Simulation summary

Within PET-OMat-S (machine-learned potential), Zr4SiGe3 in Pmm2, orthorhombic (remark: without LO-TO splitting) is found to have a top zone-centre optical mode of 324 cm⁻¹.

Within MACE-MPA-0 (machine-learned potential), AuGaS2 in C2/m (remark: without LO-TO splitting) is found to have a top zone-centre optical mode of 273 cm⁻¹.

Within rigid-ion Morse (force field), BaSrTi2O6 in Fm-3m, cubic (+1.5% uniaxial strain along [111]) (remark: without LO-TO splitting) is found to have a top zone-centre optical mode of 800 cm⁻¹.

HgTe in P6422, hexagonal was studied in Stillinger-Weber (force field) (remark: without LO-TO splitting), where its top zone-centre optical mode equals 156 cm⁻¹. As measured, HgTe (zinc blende, F-43m) has a highest zone-centre phonon of 116 cm⁻¹ (film, 1.5 K, resonant Raman scattering).

Within PET-OMat-S (machine-learned potential), Zr2Ti2VN5 in R3m (remark: without LO-TO splitting) is found to have a top zone-centre optical mode of 561 cm⁻¹.

Within GGA-PBEsol, Th2SbN2 in I4/mmm, tetragonal (remark: without LO-TO splitting) is found to have a top zone-centre optical mode of 554 cm⁻¹.

Within GGA-PBEsol, Mg2TiO4 in Fd-3m, cubic (on the lattice of Mg2SiO4) (remark: without LO-TO splitting) is found to have a top zone-centre optical mode of 861 cm⁻¹. As measured, unstrained Mg2TiO4 (alloy, Fd-3m) has a highest zone-centre phonon of 728 cm⁻¹ (Raman spectroscopy).

Al3PAsSb in P3m1, trigonal (-2% uniaxial strain along [11-20]) was studied in PET-OMAD-S+D3(BJ) (machine-learned potential) (remark: without LO-TO splitting), where its top zone-centre optical mode equals 434 cm⁻¹.

Within GGA-PBEsol, cubic PbZrO3 (at 6 GPa) (remark: without LO-TO splitting) is found to have a top zone-centre optical mode of 604 cm⁻¹.

Within PET-OMat-S (machine-learned potential), In5AlP6 in Immm (remark: without LO-TO splitting) is found to have a top zone-centre optical mode of 407 cm⁻¹.

In2BP2As in P3m1, trigonal was studied in GGA-PBEsol (remark: without LO-TO splitting), where its top zone-centre optical mode equals 697 cm⁻¹.

Within MACE-MPA-0 (machine-learned potential), Pt2Pd2GeSi3 in Pm, monoclinic (remark: without LO-TO splitting) is found to have a top zone-centre optical mode of 340 cm⁻¹.

SnPb3S4 in Cmmm was studied in GGA-PBEsol (remark: without LO-TO splitting), where its top zone-centre optical mode equals 241 cm⁻¹.

InGaSb2 in P3m1, trigonal (-2% biaxial strain in the (0001) plane) was studied in GGA-PBE (remark: without LO-TO splitting), where its top zone-centre optical mode equals 200 cm⁻¹.

Within rev-vdW-DF2, rock-salt TiN (remark: without LO-TO splitting) is found to have a top zone-centre optical mode of 525 cm⁻¹.

AgY2Zn8In in Pmmm was studied in PET-MAD-S 1.6 (machine-learned potential) (remark: without LO-TO splitting), where its top zone-centre optical mode equals 219 cm⁻¹.

Within SevenNet-l3i5 (machine-learned potential), Cu2InGaO4 in P-3m1, trigonal (remark: without LO-TO splitting) is found to have a top zone-centre optical mode of 692 cm⁻¹.

Within r²SCAN+rVV10, orthorhombic SnSe in Pnma, orthorhombic (+2.4% shear strain between [001] and [100]) (remark: without LO-TO splitting) is found to have a top zone-centre optical mode of 194 cm⁻¹.

Within GGA-PBE, TiAl3 in P4/mmm, tetragonal (remark: without LO-TO splitting) is found to have a top zone-centre optical mode of 277 cm⁻¹.

Ga4PbSi in R3m, rhombohedral was studied in MACE-MPA-0 (machine-learned potential) (remark: without LO-TO splitting), where its top zone-centre optical mode equals 213 cm⁻¹.

LaGe2TaO6 in P4/mmm, tetragonal was studied in SevenNet-l3i5 (machine-learned potential) (remark: without LO-TO splitting), where its top zone-centre optical mode equals 781 cm⁻¹.

Within PET-OMAD-S (machine-learned potential), Ca3LaGe8 in P-4m2, tetragonal (remark: without LO-TO splitting) is found to have a top zone-centre optical mode of 264 cm⁻¹.

Within PET-MAD-S 1.6 (machine-learned potential), GeSi3 in Pmc21 (+2.25% shear strain between [001] and [100]) (remark: without LO-TO splitting) is found to have a top zone-centre optical mode of 489 cm⁻¹. Measurements on Si0.75Ge0.25 (diamond-type random alloy, Fd-3m) find a highest zone-centre phonon of 502 cm⁻¹ (film, 300 K, Raman scattering).

Within PET-MAD-S 1.6 (machine-learned potential), Tl2Na2PBr in P4mm, tetragonal (remark: without LO-TO splitting) is found to have a top zone-centre optical mode of 260 cm⁻¹.

CsYAg8 in C2/m, monoclinic was studied in PET-OMat-S (machine-learned potential) (remark: without LO-TO splitting), where its top zone-centre optical mode equals 154 cm⁻¹.

NaKMnF4 in I4mm, tetragonal was studied in CHGNet 0.3.0+D3(BJ) (machine-learned potential) (remark: without LO-TO splitting), where its top zone-centre optical mode equals 414 cm⁻¹.

A sheet of SnPtS4 was studied in GGA-PBE (remark: without LO-TO splitting), where its top zone-centre optical mode equals 326 cm⁻¹.

PbS in P63mc, hexagonal was studied in rev-vdW-DF2 (remark: without LO-TO splitting), where its top zone-centre optical mode equals 238 cm⁻¹. Measurements on PbS (Fm-3m) find a highest zone-centre phonon of 65.04 cm⁻¹ (300 K, zone-centre TO phonon).

Within GGA-PBE, GeSi7 in P-4m2, tetragonal (-1% biaxial strain in the (001) plane) (remark: without LO-TO splitting) is found to have a top zone-centre optical mode of 500 cm⁻¹.

Ge5Si3 in P3m1 (-3.6% uniaxial strain along [0001]) was studied in Tersoff (force field) (remark: without LO-TO splitting), where its top zone-centre optical mode equals 511 cm⁻¹.

Within GGA-PBEsol, rock-salt GeS in Fm-3m (at 10 GPa) (remark: doubtful; without LO-TO splitting) is found to have a top zone-centre optical mode of 94 cm⁻¹.

PtNiGe in P63/mmc, hexagonal was studied in PET-OMat-S (machine-learned potential) (remark: without LO-TO splitting), where its top zone-centre optical mode equals 240 cm⁻¹.